[HSE06 hybrid DFT] ZrTiO4 [Pmn2_1], (100) surface plane, d_slab = 7.8 Å: theoretical VBM–CBM gap = 5.52 eV; vs measured: bulk ZrTiO4 (alloy, Pbcn): band gap = 3.65 eV (diffuse reflectance at room temperature)
[r2SCAN meta-GGA] InAl2BSb4 [R3m], (11-20) surface plane, d_slab = 6.3 Å: theoretical VBM–CBM gap = 0.00 eV
[PBE+D3(BJ)] ZrSSe [R3m] (remark: doubtful: the gap is so narrow that the bands may be crossed or inverted): theoretical VBM–CBM gap = 0.02 eV; vs measured: ZrSSe (alloy, P-3m1): band gap = 1.32 eV (optical absorption)
[r2SCAN+D3(BJ)] InAlN2 [P3m1]: theoretical VBM–CBM gap = 1.40 eV; vs measured: Al0.5In0.5N (alloy, wurtzite, P63mc): optical gap = 2.56 eV (film, sputtered on sapphire, degenerate n-type 10^20-10^21 cm-3, Burstein-Moss shifted)
[DFT-LDA] HfOTe [P3m1], (11-20) surface plane, d_slab = 8.8 Å: theoretical VBM–CBM gap = 1.03 eV
[HSE06 hybrid DFT] SnGeSeTe [R3m], (11-20) surface plane, d_slab = 14.9 Å (remark: doubtful: the k-points may have missed a band edge, or a crossing of bands): theoretical VBM–CBM gap = 0.90 eV
[DFT (PBEsol)] InAl3As4 [I4/mmm], (100) surface plane, d_slab = 10.7 Å: theoretical VBM–CBM gap = 0.00 eV
[HSE06@PBE] BP, (110) thin film, thickness of about 10 Å, with substitution of the outermost P by As: theoretical VBM–CBM gap = 1.29 eV
[HSE06+D3(BJ)] Al2GaP2As [P3m1], (11-20) surface, 3.9 Å film: theoretical VBM–CBM gap = 2.79 eV
[HSE06@PBE] GaN, (10-10) thin film, thickness of about 14 Å, with substitution of the outermost Ga by B: theoretical VBM–CBM gap = 3.19 eV
[HSE06@PBE] cinnabar HgTe [P3121], (10-10) surface, 10.4 Å film: theoretical VBM–CBM gap = 0.93 eV; vs measured: bulk HgTe (F-43m): band gap = 0.0 eV (300 K)
[HSE06@PBE] MgCdTe2 [P3m1], (11-20) surface plane, d_slab = 4.6 Å: theoretical VBM–CBM gap = 3.31 eV
[HSE06 hybrid DFT] MnFeS2O8 [C2/m]: theoretical VBM–CBM gap = 4.22 eV
[PBE+D3(BJ)] WMoS4 [Cm], two-dimensional structure, 2 monolayers: theoretical VBM–CBM gap = 1.21 eV; vs measured: WMoS4 (alloy, P63/mmc): optical gap = 1.87 eV (1 layer, reflectance contrast at room temperature)
[DFT (PBE)] PtCuAl4 [P4/mmm]: theoretical VBM–CBM gap = 0.00 eV
[DFT (PBE)] LiCl, (110) thin film, ≈7-Å-thick layer: theoretical VBM–CBM gap = 5.19 eV
[PBE0@PBE] MgO, (110) surface plane, d_slab = 7.5 Å: theoretical VBM–CBM gap = 4.18 eV; vs measured: bulk MgO (NaCl type, Fm-3m): band gap = 8.0 eV
[HSE06@PBE] Cd2PI [R3m], (11-20) surface, 6.5 Å film: theoretical VBM–CBM gap = 2.36 eV
[SCAN] Ni12AlGeSi2 [I4/mmm]: theoretical VBM–CBM gap = 0.00 eV
[WC] Ag [Fm-3m], (001) surface, 12.2 Å film: theoretical VBM–CBM gap = 0.00 eV; vs measured: bulk Ag (Fm-3m): band gap = 0 eV (a metal, no gap)
[DFT (PBEsol)] Mo2Se3Te, sheet: theoretical VBM–CBM gap = 1.46 eV
[HSE06 hybrid DFT] B3 AlP, (110) surface plane, d_slab = 17.4 Å: theoretical VBM–CBM gap = 1.89 eV; vs measured: bulk AlP (cubic, F-43m): band gap = 2.4 eV (298 K)
[HSE06@PBE] BaCa2Sb2 [P-3m1], (11-20) surface plane, d_slab = 10.2 Å: theoretical VBM–CBM gap = 1.86 eV
[HSE06 hybrid DFT] Bi4SeTe5 [P2/m], two-dimensional structure, 1-layer-thick film: theoretical VBM–CBM gap = 1.39 eV